| Crystal | Space group | Case | expt. | Functional | Remark | Result |
|---|---|---|---|---|---|---|
| rhombohedral CaSb₂SnO₆ | R3, no. 146 | +1.5% shear strain between [1-100] and [0001] | - | DFT-r2SCAN | - | total (electronic + ionic) dielectric constant 7.8 |
| tetragonal Cu₂ZnSnS₄ | I-4, no. 82 | - | a = 5.432 Å (powder, X-ray diffraction), density 4.6 g/cm³ (tetragonal) | DFT-r2SCAN | - | lattice parameter a 5.414 Å; lattice parameter c 10.82 Å; crystallographic density Dx 4.601 g cm⁻³; average nearest-neighbor distance ⟨dNN⟩ 2.322 Å; shortest S–X distance (X in the first shell) 2.299 Å; maximum distance from S to its first-shell neighbors 2.439 Å |
| half-Heusler HfPdSn | - | -1.2% biaxial strain in the (111) plane | - | revM11 | - | computed energy gap 4.13 eV |
| trigonal RbZnBiF₆ | P312, no. 149 | - | - | PET-MAD-S 1.6 (machine-learned potential) | - | volume per atom 19.3 A^3/atom |
| tetragonal LiAgIn₂Te₄ | I-4, no. 82 | - | - | DFT-PBEsol | - | C13 28.59 GPa; C33 44.90 GPa; C44 16.55 GPa; ν (Hill average) 0.338; vL (polycrystal) 3.021 km s⁻¹; aggregate shear-wave velocity VS 1.496 km s⁻¹ |
| tetragonal SrTa₂O₆ | P4/mmm, no. 123 | - | SrTa2O6 (orthorhombic, Pnma): band gap 4.4 eV | r2SCAN+rVV10 | - | computed Eg^dir 3.246 eV |
| ScTiN | P-6m2 | on the lattice of ScZrN | - | DFT-r2SCAN | - | average nearest-neighbor distance ⟨dNN⟩ 2.363 Å; average first-shell bond length around the Ti site 2.973 Å |
| YInSe2 | Amm2 | - | - | r2SCAN+SOC | doubtful: the gap is so narrow that the bands may be inverted | direction-averaged hole mass mh (harmonic mean) 0.079 m_e |
| rhombohedral Ga₂AlBN₄ | R3m, no. 160 | - | - | DFT-r2SCAN | - | lowest zone-center optical phonon frequency (negative if imaginary) 105.1 1/cm |
| tetragonal Sr₃In | P4/mmm, no. 123 | - | - | DFT (LDA) | - | average DOS within approximately ±0.2 eV of the Fermi level 1.062 states/eV per atom; average electron speed at the Fermi level 3.314 10⁵ m/s |
| monoclinic Sr₂LuWO₆ | C2/m, no. 12 | +2.25% shear strain between [100] and [010] | - | PET-OMAD-S (machine-learned potential) | without LO-TO splitting | maximum zone-center phonon frequency (no LO-TO splitting) 759 1/cm |
| tetragonal Sc₂HfAlC | P4/mmm, no. 123 | - | - | rSCAN | - | average DOS within approximately ±0.4 eV of the Fermi level 0.379 states/eV per atom |